First-principles data

Crystal & Space group & Case & experiment & Functional & Remark & Result \\
\hline
In$_{4}$GaAs$_{3}$N$_{8}$ & P3m1, #156 & - & - & r²SCAN & - & D$_{calc}$ 6.135 g/cm^3; average distance from each atom to its closest neighbor 2.041 Å; lattice parameter a 3.603 Å; unit-cell parameter c 20.85 Å; average nearest-neighbor distance at the 4-coordinate As site 2.062 Å \\
Mn$_{6}$SnBi & P$\bar{6}$m2, #187 & (11$\bar{2}$0) biaxial strain, ε = -3% & - & PET-OMat-S (machine-learned potential) & - & E$_{strained}$ − E$_{unstrained}$ 29.29 meV per atom; ⟨σ$_{∥}$⟩ (tension positive) -11.49 GPa \\
calcium titanate & Amm2, #38 & - & CaTiO3 (orthorhombic perovskite, Pnma): smallest direct gap 3.5 eV (Gamma-Gamma, approximate) & GGA-PBE & - & theoretical minimum direct energy gap 2.970 eV \\
ordered Ge$_{0.25}$Si$_{0.75}$ & R3m, #160 & (0001) biaxial strain, ε$_{∥}$ = +1.5%, ε$_{⊥}$ = 0 & Ge0.25Si0.75 (diamond-type random alloy, Fd-3m): highest zone-centre phonon 502 cm⁻¹ (film, 300 K, Raman scattering) & Tersoff (force field) & without LO-TO splitting & ω$_{max}$(Γ) 496 cm-1 \\
CdZn$_{2}$S$_{3}$ & P3m1, #156 & (0001) biaxial strain, ε$_{∥}$ = +2.4%, ε$_{⊥}$ = 0 & - & PET-MAD-S 1.6 (machine-learned potential) & - & E$_{strained}$ − E$_{unstrained}$ 11.05 meV per atom; ⟨σ$_{∥}$⟩ (tension positive) 3.307 GPa \\
Sb$_{16}$Te$_{3}$ & R$\bar{3}$m, #166 & (0001) biaxial strain, ε = +1% & - & LDA & - & density of states N(E) averaged over approximately E$_{F}$ ± 0.4 eV 0.214 states/eV per atom \\
ZrSiC$_{2}$ & P6$_{3}$mc, #186 & (10$\bar{1}$0) biaxial strain, ε = -3% & - & HSE06@PBE & doubtful: the k-points may have missed a band edge, or a crossing of bands & theoretical minimum direct energy gap 1.658 eV \\
Ti$_{2}$Fe$_{4}$SnC & R$\bar{3}$m, #166 & - & - & GGA-PBEsol & - & lattice parameter a 4.062 Å; unit-cell parameter c 19.34 Å; D$_{calc}$ 8.106 g/cm^3; average distance from each atom to its closest neighbor 2.194 Å \\
β-antimony(III) telluride & C2/m, #12 & - & Sb2Te3 (R-3m): volume 31.24 Å³/atom (diffraction) & LDA & - & mean atomic volume 31.1 Å^3/atom \\
CuBiSeCl2 & Cmcm & +2.4% biaxial strain in the (001) plane, other dimensions held & unstrained CuBiSeCl2 (Pnma): band gap 1.33 eV (powder, 300 K, diffuse reflectance) & rev-vdW-DF2 & - & theoretical minimum direct energy gap 0.639 eV \\
TiSeTe & - & two-dimensional structure, at the lattice parameters of MoSeTe & - & HSE & doubtful: this k-mesh is coarse for a metal & WF 5.13 eV \\
InAlO$_{3}$ & Pm$\bar{3}$m, #221 & - & - & PBE+D3(BJ) & - & formation enthalpy -1.94 eV per atom \\
ZrAg$_{5}$ & F$\bar{4}$3m, #216 & - & - & EAM (force field) & without LO-TO splitting & ω$_{max}$(Γ) 279 cm-1 \\
indium antimonide-I & - & - & formation enthalpy -30.5 kJ/mol, or -0.158 eV/atom (cubic, 298 K) & SCAN & doubtful: it includes the strain energy of another functional's geometry & formation enthalpy -0.19 eV per atom \\
barium chloride & P$\bar{3}$m1, #164 & - & - & GW (G0W0 from PBE) & - & theoretical VBM–CBM gap 7.26 eV \\
RuCoPtSi6 & Fmm2 & - & - & GGA-PBE & - & density of states N(E) averaged over approximately E$_{F}$ ± 0.4 eV 0.380 states/eV per atom \\
InAl2P3 & P3m1 & - & - & GGA-PBE & - & mean atomic volume 22.6 Å^3/atom \\
RuAsP & Pmn2$_{1}$, #31 & - & - & GGA-PBEsol & - & Debye temperature derived from elastic moduli 551.1 K \\
Si6Ge3CSn2 & P1 & +1% biaxial strain in the (010) plane & - & PW91 & - & theoretical VBM–CBM gap 0.00 eV \\
boron arsenide & - & two-dimensional structure & - & PET-OMAD-S+D3(BJ) (machine-learned potential) & - & mean in-plane stiffness (2D Young's modulus) 112.4 N/m \\
Pd$_{6}$Ge$_{2}$Si & P$\bar{6}$, #174 & - & - & PET-OMat-S (machine-learned potential) & - & formation enthalpy -0.58 eV per atom \\
NiCo$_{2}$SiGe & P$\bar{6}$m2, #187 & (0001) biaxial strain, ε = -3% & - & GGA-PBE & - & mean atomic volume 11.9 Å^3/atom \\
α-silicon nitride & - & (0001) biaxial strain, ε$_{∥}$ = -2.4%, ε$_{⊥}$ = 0 & unstrained Si3N4 (α, P31c): static permittivity 7.68 (CVD, at 35 GHz, density 3.15 g/cm3) & GGA-PBEsol & - & static dielectric constant ε$_{0}$ 8.2 \\
SnSiO4 & C2 & -3% biaxial strain in the (001) plane & - & rigid-ion Morse (force field) & doubtful: it relaxed to a cell whose proportions differ from the given one's by over 8% & mean atomic volume 20.2 Å^3/atom \\
TiCoCuAl & Pmm2 & - & - & GGA-PBEsol & - & mean atomic volume 12.7 Å^3/atom \\
PbCaFeBiO6 & F-43m & on the lattice of PbCaFeNbO6 & - & RPBE & - & net spin moment 0.29 μB per atom \\
Pd2CoNi & Fm-3m & at 6 GPa & - & PET-OMat-S (machine-learned potential) & - & mean atomic volume 12.9 Å^3/atom \\
ordered NiGe$_{0.125}$Si$_{0.875}$ & Pm, #6 & (100) biaxial strain, ε = -1% & - & GGA-PBEsol & - & theoretical VBM–CBM gap 0.00 eV \\
ordered Ba$_{0.5}$Sr$_{0.5}$Zr$_{0.5}$Ti$_{0.5}$O$_{3}$ & F$\bar{4}$3m, #216 & (001) biaxial strain, ε = +2% & - & MACE-MPA-0 (machine-learned potential) & - & mean atomic volume 14.2 Å^3/atom \\
tetragonal strontium bismuth tantalate & - & (001) biaxial strain, ε = -3% & unstrained SrBi2Ta2O9 (Cmc21): band gap 3.94 eV (photoconductivity) & SCAN & - & theoretical minimum direct energy gap 2.746 eV \\
ZrSi$_{4}$GeN$_{8}$ & I$\bar{4}$, #82 & (001) biaxial strain, ε = -1.6% & - & GFN1-xTB (tight binding) & - & conduction-band effective mass 3.58 m_0 \\
olivine lithium manganese phosphate & - & (001) biaxial strain, ε = -2.4% & - & GGA-PBE & - & longest center-to-vertex distance in the P coordination polyhedron 1.570 Å; (001) out-of-plane strain 1.510 % \\